First-principles data

Co$_{16}$Ir$_{3}$ (P$\bar{3}$m1, trigonal) by DFT-r2SCAN → mean atomic volume 11.6 A^3/atom
Ag$_{15}$B$_{16}$AtO$_{32}$ (P1, triclinic) by r²SCANh → mean atomic volume 14.8 A^3/atom
Mg7Be15In2Te24 (P1) by HSEsol → mean atomic volume 25.7 A^3/atom
Sr$_{2}$PtO$_{4}$ (I4$_{1}$/acd, tetragonal) by DFT-r2SCAN → mean atomic volume 14.0 A^3/atom
Ba$_{12}$Lu$_{22}$AgInO$_{48}$ (P1, triclinic) by DFT-r2SCAN → mean atomic volume 15.0 A^3/atom
BiCu$_{12}$Cd$_{5}$InGe$_{5}$Te$_{24}$ (C2, monoclinic) by HSEsol → mean atomic volume 28.5 A^3/atom
NiFe$_{2}$AsTe$_{2}$ (Pm, monoclinic) by DFT-r2SCAN → mean atomic volume 22.1 A^3/atom
hexagonal CoNiP (P$\bar{6}$2m, hexagonal) by DFT-r2SCAN → mean atomic volume 10.5 A^3/atom
ReMo4TaS12 (P-6) by r²SCAN+rVV10 → mean atomic volume 18.2 A^3/atom
CsLuSi$_{4}$Te$_{10}$ (I$\bar{4}$, tetragonal) by DFT-r2SCAN → mean atomic volume 48.4 A^3/atom
BaYSbS (P4/nmm, tetragonal) by r²SCAN+rVV10 → mean atomic volume 30.9 A^3/atom
CsWMoO$_{6}$F (P1, triclinic) by r²SCAN+rVV10 → mean atomic volume 15.8 A^3/atom
TiPd$_{3}$ (P6$_{3}$/mmc, hexagonal) by DFT-r2SCAN → mean atomic volume 14.8 A^3/atom; vs observed: TiPd3 (Pm-3m): volume 13.94 Å³/atom (diffraction)
TiTaO4 (I41md) by DFT-r2SCAN → mean atomic volume 11.3 A^3/atom
Ag$_{10}$Te (P4/nmm, tetragonal) by r²SCAN+rVV10 → mean atomic volume 18.1 A^3/atom
Bi$_{2}$In$_{13}$Se$_{21}$ (R$\bar{3}$, rhombohedral) by r²SCAN+rVV10 → mean atomic volume 26.4 A^3/atom
MgIn$_{2}$Te$_{4}$ (P$\bar{4}$2m, tetragonal) by DFT-PBEsol → mean atomic volume 34.5 A^3/atom
ilmenite LiNbO$_{3}$ by DFT-HSE06 → mean atomic volume 11.2 A^3/atom; vs observed: volume 11.26 Å³/atom (diffraction)
Hf2ZrNbWC5 (P63mc) by DFT-r2SCAN → mean atomic volume 11.8 A^3/atom
MgSiF$_{6}$ (Fm$\bar{3}$m, cubic) by DFT-r2SCAN → mean atomic volume 12.2 A^3/atom
Y$_{2}$BiO$_{3}$Cl$_{3}$ (P2$_{1}$/m, monoclinic) by PBE0 → mean atomic volume 20.3 A^3/atom
InAl4N5 (Cmc21) by HSEsol → mean atomic volume 11.1 A^3/atom
Mn8CoNiPt6 (Cmmm) by DFT-r2SCAN → mean atomic volume 14.0 A^3/atom
MnTi$_{2}$O$_{6}$ (Pnnm, orthorhombic) by r²SCAN+U → mean atomic volume 10.1 A^3/atom
SbO(AsO4) (C2/c) by r²SCAN+rVV10 → mean atomic volume 13.2 A^3/atom; vs observed: SbO(AsO4) (P212121): volume 14.04 Å³/atom (diffraction)
Na$_{4}$GaVN$_{4}$ (P2$_{1}$/c, monoclinic) by DFT-r2SCAN → mean atomic volume 14.6 A^3/atom
CuP$_{15}$ (P2$_{1}$, monoclinic) by HSEsol → mean atomic volume 22.6 A^3/atom
Cs2Ag (P-3m1) by r²SCAN+rVV10 → mean atomic volume 71.0 A^3/atom
Pt$_{2}$In$_{3}$ (P$\bar{3}$m1, trigonal) by DFT-r2SCAN → mean atomic volume 20.1 A^3/atom
YHfN$_{2}$ (I4$_{1}$/amd, tetragonal) by DFT-r2SCAN → mean atomic volume 12.9 A^3/atom
NdHgAsO (P4/nmm, tetragonal) by DFT-r2SCAN → mean atomic volume 20.3 A^3/atom
Rh$_{2}$BiSb (Pmn2$_{1}$, orthorhombic) by r²SCAN+rVV10 → mean atomic volume 19.3 A^3/atom